DFT results

Co<sub>3</sub>InSi<sub>6</sub> (R-3m, rhombohedral); PBE; formation energy from the elements: -0.4 eV atom⁻¹
MoReP<sub>2</sub>Cl<sub>2</sub> (Cm, monoclinic), (100) plane strained biaxially by -4.5%, remaining dimensions unchanged; PBE+D3(BJ); average nearest-neighbor distance: 2.385 Å; d<sub>min</sub>(Mo–first shell): 2.389 Å; longest Mo–X distance (X = first-shell neighbor): 2.474 Å
In<sub>2</sub>GaAlO<sub>6</sub> (R3, rhombohedral); MACE-MPA-0 (machine-learned potential); single-crystal elastic constant C44: 73.61 GPa; ν<sub>VRH</sub>: 0.307; v<sub>L</sub> (polycrystal): 6.752 km/s; transverse sound velocity v<sub>t</sub> of the polycrystalline aggregate: 3.561 km/s; elastic-constant Debye temperature T<sub>D</sub>: 530.0 K
CuNb (Cmcm, orthorhombic); PBE; electronic DOS in a window of about ±0.2 eV centered on the Fermi energy: 0.786 states/eV per atom
Ta6NbNi6C8 (P6/m); PBE; a: 9.614 Å; unit-cell edge length c: 2.993 Å
Ga3AlN4 (P3m1), +2% biaxial strain in the (0001) plane; PET-MAD-S 1.6 (machine-learned potential); lowest optical-branch frequency at the BZ center (negative for an imaginary mode): 112.0 cm-1
TaNbP2 (Pmm2); PBEsol; electronic DOS in a window of about ±0.2 eV centered on the Fermi energy: 0.178 states/eV per atom
TiV<sub>2</sub>NbS<sub>8</sub> (Cmm2, orthorhombic); PBE; electronic DOS in a window of about ±0.4 eV centered on the Fermi energy: 0.646 states/eV per atom
Nb5N6 (P63/mcm); PET-OMat-S (machine-learned potential); formation energy from the elements: -1.0 eV atom⁻¹
Ba<sub>2</sub>ZrTiO<sub>6</sub> (Pmm2, orthorhombic), at 3 gigapascals; PBEsol; a: 4.080 Å; b-axis length: 8.068 Å; unit-cell edge length c: 4.127 Å; volumetric mass density: 6.232 g/cm^3; average nearest-neighbor distance: 2.131 Å; d<sub>min</sub>(Ba–first shell): 2.801 Å
cotunnite-type CaF<sub>2</sub>, -2% uniaxial deformation along [010]; PBEsol; mean atomic volume: 12 Å3/atom [expt.: unstrained CaF2 (Fm-3m): volume 13.50 Å³/atom (100 K, diffraction)]
InI (Cmcm); PBE0; theoretical lowest direct bandgap: 2.476 eV
ReSTe, 2D form; WC (remark: doubtful); vacuum work function: 3.8 eV
Pb<sub>3</sub>Si<sub>2</sub>C<sub>3</sub> (P3m1, trigonal); PBEsol; mean atomic volume: 19 Å3/atom
MgCdZnS<sub>3</sub> (P3m1, trigonal); PBEsol; mean atomic volume: 22 Å3/atom
Hf<sub>5</sub>NbN<sub>6</sub> (C2/m, monoclinic), -1% uniaxial deformation along [100]; MACE-MPA-0 (machine-learned potential); mean atomic volume: 12 Å3/atom